Simulation summary

r2SCAN+SOC predicts that the neutral point defect Bi_Ca (site 1 of 2) in rhombohedral Ca2SnBiO6 (#146) (calculated in a cell of 30 atoms) has an electronic density of states near the Fermi level (within about 0.4 eV) of 0.087 states/eV per atom. SOGGA predicts that the neutral point defect Ta_i in hexagonal HfTa3C2 (#194) (48-atom cell, μi = μi(pure element)) (remark: doubtful: it includes the strain energy of another functional's geometry) has a formation energy of 5.7 eV. PBEsol predicts that Sc4RhAg3 (P4/mmm) has an electronic density of states near the Fermi level (within about 0.4 eV) of 0.874 states/eV per atom. HSE06 predicts that orthorhombic BaNiGa2 (0 0 1) (#63) (10.6 Å thin film) has a theoretical E_gap of 0.0 eV. MS-PBEl predicts that rhombohedral CuAl4 (#166) has an electronic density of states near the Fermi level (within about 0.2 eV) of 0.358 states/eV per atom. r2SCAN gives orthorhombic CsTlCu2Cl4 (0 1 0) (#23) (11.9 Å thin film) an electron affinity of 2.3 eV. When bulk CoAsS (cobaltite, Pca21) is measured, the band gap is 0.6 eV (298 K). mTASK predicts that the (0 1 0) face of cobaltite (CoAsS) (16.5 Å thin film) has a theoretical E_gap of 0.6 eV. PBEsol predicts that hexagonal RhNiP (10-10) (#189) (20.4 Å thin film) has a surface energy σ of 1.8 J/m2. When undoped ScVO4 (I41/amd) is measured, the optical gap is 3.49 eV (77 K, lowest band of the luminescence excitation spectrum). HSE06 predicts that the point defect Pb_V in scheelite-type ScVO4 (#88) (25% Pb doping) has a theoretical widest band gap in the vicinity of the Fermi level of 2.959 eV, a theoretical gap between the highest occupied and lowest unoccupied levels of 0.037 eV, a total spin magnetic moment of the cell of 1 μ_B and a largest single-site spin moment (m_max) of 0.258 μ_B. r2SCAN gives the point defect Sc_Zr in tetragonal ZrNi2Si2 (#139) (1 out of 5) an electronic density of states near the Fermi level (within about 0.4 eV) of 0.585 states/eV per atom. HSE06 gives trigonal Ti3GaCN (#164) an electronic density of states near the Fermi level (within about 0.4 eV) of 0.328 states/eV per atom. r2SCAN gives the (110) surface of M-type GdTaO4 (C2/c) (4.8 Å film) a surface energy σ of 1.2 J/m2. MACE-MPA-0 (machine-learned potential) gives monoclinic WSb2S (#12) (remark: without LO-TO splitting) a top zone-centre optical mode of 318 cm^-1. r2SCAN-L predicts that a neutral Ni vacancy (site 1 of 2) in HfTaNi6 (P-6m2) (24-atom cell) has an electronic density of states near the Fermi level (within about 0.4 eV) of 0.474 states/eV per atom. SG4 predicts that the point defect Si_Al (3-fold site) in hexagonal RhAl3 (#194) (1 out of 24) has an electronic density of states near the Fermi level (within about 0.4 eV) of 0.260 states/eV per atom. optB86b-vdW gives rhombohedral InTeS2 (10-10) (#166) (6.5 Å thin film) (remark: doubtful: it includes the strain energy of another functional's geometry) a surface energy σ of 0.5 J/m2.